Calculated properties

revPBE gives Zr_{W} (q = 0) in WZrS2 (space group Pmm2, orthorhombic) (supercell of 32 atoms) a density of states within about 0.4 eV of the Fermi level of 0.520 states/eV per atom.

r²SCAN+D3(BJ) predicts that a nanosheet of Sb4SSe3Te2 (space group Cm, monoclinic) (number of layers: 2) (remark: doubtful) has an ionization energy of 5.75 eV.

PBE predicts that the In2Sr4PN (010) surface (space group Amm2, orthorhombic) (t_film = 3.9 Å) has a surface energy of 0.55 J/m2.

r²SCAN gives Ge_{Al} (next to 6 Al and 6 Ta) in Al5Ta3 (space group P4/mmm, tetragonal) (sublattice concentration 1/20) a density of states within about 0.4 eV of the Fermi level of 0.423 states/eV per atom.

PET-MAD-S 1.6+D3(BJ) (machine-learned potential) predicts that zinc-blende InP has a longitudinal speed of sound in a polycrystal of 4.713 km/s, a transverse speed of sound in a polycrystal of 2.492 km/s and an elastic Debye temperature of 282.3 K. Measurements on it find a longitudinal speed of sound of 5.13 km/s, a transverse speed of sound of 3.1 km/s (zincblende, 300 K) and a Debye temperature of 420 K.

PBEsol predicts that S substituting for N (next to 2 Nb and 4 Ti) in Ti4NbN5 (space group C2/m) (1 in 15) has a lattice constant a of 10.09 Å, a lattice constant b of 3.031 Å, a lattice constant c of 7.456 Å, a mean distance from the doped site to its 6 nearest neighbours of 2.355 Å and a change in volume per atom of 3.712 %.

r²SCAN predicts that Sb_{Pb} in PbSiC2 (space group R3m, rhombohedral) ((0001) biaxial strain ε∥ = -1% (ordered-cell indexing), 1 of 7 sublattice sites) (remark: doubtful: it includes the strain energy of another functional's geometry) has a substitution energy of -0.48 eV.

r²SCAN predicts that a sheet of ZrSSe (remark: doubtful) has an electron affinity of 5.08 eV.

PBEsol gives ordered Hf0.75Zr0.25N (space group Pm-3m, cubic) a volume of 11.4 Å³/atom.

PBEsol gives AgPtSr2As2 (space group P-6m2, hexagonal) a bulk modulus of 69 GPa.

r²SCAN+rVV10 gives Ti2PbCaO5S (space group Amm2, orthorhombic) (remark: doubtful) a mean electron effective mass of 0.97 m_e.

MACE-MPA-0 (machine-learned potential) gives NiPt2Fe (space group Pmmm, orthorhombic) (remark: without LO-TO splitting) a highest zone-center phonon frequency of 207 cm-1.

PBEsol gives ZrTiCN (space group R3m, rhombohedral) a density of states within about 0.4 eV of the Fermi level of 0.294 states/eV per atom.

PBEsol gives MnFe6 (space group C2/m) (remark: doubtful: it includes the strain energy of another functional's geometry) a formation energy of 0.05 eV/atom.

r²SCAN gives Ba_{K} in bütschliite CaK2C2O6 (sublattice concentration 1/8) (remark: doubtful) a lattice constant c of 18.23 Å and a change in volume per atom of 1.098 %.

r²SCAN predicts that AlN (space group Fm-3m, cubic) has a shear modulus (Hill average) of 243.6 GPa, a Young's modulus (Hill average) of 565.9 GPa, an elastic constant C11 of 476.1 GPa, an elastic constant C12 of 180.0 GPa, an elastic constant C44 of 340.1 GPa and a Poisson's ratio (Hill average) of 0.162. Measurements on AlN (P63mc) find a shear modulus of 130 GPa (polycrystal, ultrasonic), a Young's modulus of 345 GPa (bulk value) and a Poisson's ratio of 0.234 (ceramic, sample density 3.254 g/cm3).

LDA predicts that the CuPt-ordered Ga0.5Al0.5As (11-20) surface (space group R3m, rhombohedral) (t_film = 6.0 Å) has a computed band gap of 0.34 eV.

PBEsol predicts that a neutral Mo-on-V antisite in V2TaMoC4 (space group C2/m) (32-atom cell) has a density of states within about 0.4 eV of the Fermi level of 0.456 states/eV per atom.

PBE gives a neutral Ge vacancy (site 1 of 2) in HfZrGe2O8 (space group I-4) (24-atom cell) a mean outward shift of the defect site's first shell of neighbours of 0.185 Å and a largest shift of a host atom of 0.198 Å.

rev-vdW-DF2 gives SnO2 (space group P63mc, hexagonal) a mean electron effective mass of 0.24 m_e. In the lab, SnO2 (P42/mnm) shows an electron mass of 0.3 m_e (density-of-states).

HSE06 gives the NiAs-type CrTe (11-20) surface (space group P63/mmc, hexagonal) (t_film = 10.1 Å) a net magnetic moment of 2.00 μB/atom.

rSCAN gives α-Ga2O3 (space group R-3c, rhombohedral) a computed smallest direct gap of 3.626 eV. In experiments on it, the smallest direct gap is 5.32 eV (corundum).

PBE predicts that SnPb4MgS6 (space group P2/m, monoclinic) has a formation energy of -0.63 eV/atom.

PBE+D3(BJ) predicts that ZrHfN2Cl2 (space group R3m, rhombohedral) has a lattice constant a of 3.582 Å and a lattice constant c of 27.55 Å.

PBE gives Ba_{Y} in BiYO4 (space group I41/amd, tetragonal) (sublattice concentration 1/4) (remark: doubtful) a net spin moment of the cell of 0.332 μB and a largest spin moment on one atom of 0.071 μB.

r²SCAN predicts that a neutral Se-on-Sn antisite in SnPt2Se6 (space group R-3) (36-atom cell, from the pure elements) (remark: doubtful: it includes the strain energy of another functional's geometry) has a formation energy of 2.08 eV.

PBE+D3(BJ) gives the Al3GaInAs5 (100) surface (space group Imm2, orthorhombic) (t_film = 8.1 Å) an electron affinity of 4.11 eV.

PBEsol predicts that Ge_{Mo} (q = 0) in MoGeSi (space group Pnma, orthorhombic) (24-atom simulation cell, with respect to the elemental phases) has a formation energy of 4.49 eV.

r²SCAN+rVV10 predicts that BiSbSTe2 (space group R3m, rhombohedral) has a computed smallest direct gap of 0.519 eV.

HSE06@PBE predicts that a nanosheet of MoO3-II (space group P21/m, monoclinic) (number of layers: 2) has an ionization energy of 9.57 eV. Measurements on MoO3 (Pnma) find an ionisation energy of 9.5 eV.

PBE+D3(BJ) predicts that a nanosheet of WSTe (space group R3m, rhombohedral) (1-layer) (remark: doubtful) has an ionization energy of 4.34 eV.

r²SCAN gives the IrMn2Ge (110) surface (space group F-43m, cubic) (t_film = 6.2 Å) a computed band gap of 0.00 eV.